SnSi<sub>4</sub>C<sub>5</sub> [I-4, no. 82] by v2-sregTM (remark: doubtful) → electron effective mass 0.31 mₑ
Ti<sub>2</sub>VCN<sub>2</sub> [Imm2, no. 44] by r²SCAN → DOS near E<sub>F</sub> (about ±0.2 eV) 0.455 states/eV per atom, Drude ħω_p (rms average over x, y and z) 5.369 eV, ⟨ρλ⟩ (orientational average) 8.233 10⁻¹⁶ Ω m²
Sc<sub>3</sub>Ir<sub>2</sub>Cu [P4/mmm, no. 123] by HSE → arithmetic mean of the Voigt and Reuss shear moduli 74.45 GPa, modulus of elasticity (Hill average) 188.1 GPa, elastic stiffness constant C<sub>11</sub> 272.7 GPa, elastic stiffness constant C<sub>12</sub> 69.37 GPa, elastic stiffness constant C<sub>13</sub> 85.37 GPa, elastic stiffness constant C<sub>33</sub> 183.1 GPa
Sn5S2SeTe2 [C2/m] by r²SCAN → average nearest-neighbor distance at the 6-coordinate Sn site 3.046 Å
Sr2Sb5As [Cm] by r²SCAN+D3(BJ) → cell volume per atom 32.0 Å^3/atom
BaYAuTe3 [Cmcm] by GGA-PBEsol → incompressibility 41 GPa
FeCoNi<sub>2</sub> [P4/mmm, no. 123], biaxially strained by -2% in the (001) plane by HISS (remark: doubtful: it relaxed to a cell whose proportions differ from the given one's by over 8%) → cell volume per atom 11.3 Å^3/atom
CaAl<sub>2</sub>Ge<sub>2</sub> [P-3m1, no. 164] by rev-vdW-DF2 → cell volume per atom 22.0 Å^3/atom; vs expt.: volume 21.68 Å³/atom (293 K, diffraction)
RbGaTe<sub>2</sub> [I4/mcm, no. 140] by rSCAN → ΔH<sub>f</sub> -0.84 eV per atom
BaSr<sub>4</sub>O<sub>5</sub> [C2/m, no. 12] by SevenNet-0 (machine-learned potential) → ΔH<sub>f</sub> -2.70 eV per atom
Cu<sub>2</sub>YGaS<sub>4</sub> [I-4, no. 82] by GGA-PBEsol → static k value 11.2
Sc<sub>4</sub>Sb<sub>3</sub>Se [Pmm2, no. 25] by GGA-PBEsol → Debye temperature from elastic constants 322.7 K
Cs2PdClBr3 [Amm2] by r²SCAN (remark: doubtful) → electron effective mass 1.22 mₑ
MoCu [P2<sub>1</sub>/m, no. 11] by GGA-PBEsol → ΔH<sub>f</sub> 0.16 eV per atom
TlMgBiBr<sub>6</sub> [P312, no. 149] by HLE17 → hole effective mass (harmonic mean over directions) 2.284 mₑ
BaInBO<sub>3</sub>F<sub>2</sub> [P6<sub>3</sub>/m, no. 176] by GGA-PBEsol (remark: doubtful) → hole effective mass (harmonic mean over directions) 2.763 mₑ
Cu<sub>7</sub>Ag [Fm-3m, no. 225] by GGA-PBEsol → polycrystalline Poisson's ratio ν (Hill average) 0.333, polycrystalline longitudinal sound velocity 5.008 km s⁻¹, polycrystalline shear wave velocity 2.506 km s⁻¹, Debye temperature from elastic constants 364.9 K
CrRh2 [Cmcm] by r²SCAN → calculated band gap 0.00 eV
CrGa<sub>4</sub> [Im-3m, no. 229] by LDA → cell volume per atom 16.9 Å^3/atom
ZrMn3CoCu [R3m] by LDA (remark: doubtful: it includes the strain energy of another functional's geometry) → ΔH<sub>f</sub> -0.04 eV per atom
CoCuAl<sub>2</sub> [Imm2, no. 44] by r²SCAN → DOS near E<sub>F</sub> (about ±0.2 eV) 0.364 states/eV per atom, mean Fermi velocity ⟨v<sub>F</sub>⟩ 4.466 10⁵ m/s, Drude ħω_p (rms average over x, y and z) 4.483 eV, ⟨ρλ⟩ (orientational average) 13.47 10⁻¹⁶ Ω m²
HfTiSnO<sub>6</sub> [P312, no. 149] by GGA-PBEsol → wavenumber of the lowest-lying optical phonon at the Brillouin zone centre (negative if imaginary) 63.08 cm^-1, average high-frequency dielectric constant 5.630, long-wavelength index of refraction (isotropic average) 2.373, signed birefringence (n<sub>ε</sub> − n<sub>ω</sub>) -0.223
GaIn2BAs4 [P3m1] by HSE → ΔH<sub>f</sub> -0.05 eV per atom
MgCdHgSnO4 [Cm] by HSE (remark: doubtful: it includes the strain energy of another functional's geometry) → ΔH<sub>f</sub> -1.22 eV per atom
LaPd<sub>2</sub>Sn [R-3m, no. 166] by optB86b-vdW → DOS near E<sub>F</sub> (about ±0.2 eV) 0.658 states/eV per atom, mean Fermi velocity ⟨v<sub>F</sub>⟩ 5.206 10⁵ m/s
K<sub>3</sub>LuTa<sub>2</sub>O<sub>8</sub> [P-3m1, no. 164] by GGA-PBEsol → ΔH<sub>f</sub> -2.69 eV per atom
Cd<sub>2</sub>ZnSeTe<sub>2</sub> [Imm2, no. 44] by HISS+SOC → calculated band gap 1.56 eV
Mo2BSi [P63/mmc] by SG4 → cell volume per atom 12.8 Å^3/atom
Cd<sub>4</sub>Al<sub>3</sub>GaAs<sub>4</sub>O<sub>4</sub> [P1, no. 1], in the unit cell of Mg<sub>4</sub>Al<sub>3</sub>GaAs<sub>4</sub>O<sub>4</sub> by r²SCAN → calculated smallest valence-to-conduction band gap at the same k-point 0.997 eV
AuCdAlTe<sub>3</sub> [Cm, no. 8] by HISS → cell volume per atom 31.4 Å^3/atom
Zr<sub>2</sub>SSe<sub>2</sub>Te [Cm, no. 8], uniaxial strain ε = -1% along [010] by rVV10 → cell volume per atom 27.0 Å^3/atom
LaNiO2 [P4/mmm], -0.8% biaxial strain in the (001) plane by GGA-PBEsol → cell volume per atom 12.5 Å^3/atom